According to r2SCAN+SOC, TiNbB4 [Pmmm] (1 + 1 superlattice) has a mean atomic volume of 8.9 Å³/atom.

According to LDA, trigonal ordered Ga0.25Al0.75N [P3m1] (at 20 GPa) has a mean atomic volume of 9.6 Å³/atom.

According to PBEsol, cubic Mo3Rh [Pm-3n] has a mean atomic volume of 15.0 Å³/atom.

At the N12 level, orthorhombic AlV2 [Fmmm] shows a mean atomic volume of 13.4 Å³/atom.

At the r2SCAN+SOC level, ZrTi2Ru [P4mm] shows a mean atomic volume of 17.3 Å³/atom.

At the r2SCAN level, In3Se2S2 [C2/m] (-4.5% biaxial strain in the (001) plane) shows a mean atomic volume of 22.7 Å³/atom.

According to HSE06, monoclinic C3TaTiV [C2] has a mean atomic volume of 9.9 Å³/atom.

According to PBEsol, tetragonal HfO2 [P42/nmc] (+2% [110] uniaxial strain) has a mean atomic volume of 11.1 Å³/atom. Measurements on unstrained HfO2 (P21/c) find a volume of 11.53 Å³/atom (diffraction).

According to PET-OMAD-S (machine-learned potential), monoclinic ordered AgAlS0.5Te0.5Se [C2] has a mean atomic volume of 24.5 Å³/atom.

According to MACE-MPA-0 (machine-learned potential), rhombohedral NSc2Y [R-3m] has a mean atomic volume of 19.8 Å³/atom.

At the vdW-DF-cx level, hexagonal LiNPb [P63mc] shows a mean atomic volume of 17.0 Å³/atom.

According to PBEsol, trigonal CsGeSb [P3m1] has a mean atomic volume of 34.6 Å³/atom.

According to PBE0, rhombohedral Hg3SnTe5Zn [R3m] has a mean atomic volume of 35.9 Å³/atom.

According to GFN1-xTB (tight binding), WMo3SSe7 [P3m1] (at 6 GPa) has a mean atomic volume of 17.7 Å³/atom.

At the LDA level, rhombohedral CdO6PbY2 [R3] shows a mean atomic volume of 13.7 Å³/atom.

According to r2SCAN+rVV10, HfZrMoRh [F-43m] has a mean atomic volume of 17.5 Å³/atom.

At the rMS-RPBEl level, rhombohedral ordered Sn0.75Ge0.25O [R3] shows a mean atomic volume of 17.8 Å³/atom.

At the SevenNet-l3i5 (machine-learned potential) level, triclinic ordered Cd0.5Zn0.5SnSb0.5P1.5 [P1] (at 8 GPa) shows a mean atomic volume of 23.9 Å³/atom.

According to PBEsol, monoclinic ordered Na2CdSTe0.5Se0.5 [Cm] has a mean atomic volume of 24.5 Å³/atom.

At the PBEsol level, tetragonal Mg4OSb2 [I4/mmm] shows a mean atomic volume of 19.1 Å³/atom.

At the r2SCANh level, monoclinic Ag2SSeSnTe [Cc] shows a mean atomic volume of 28.4 Å³/atom.

According to HSE06, hexagonal HSY [P63/mmc] has a mean atomic volume of 15.0 Å³/atom.

At the PET-MAD-S 1.6+D3(BJ) (machine-learned potential) level, monoclinic BClS [P21/m] shows a mean atomic volume of 18.9 Å³/atom.

According to HSE06, hexagonal AuC2SnV4 [P-6m2] has a mean atomic volume of 12.6 Å³/atom.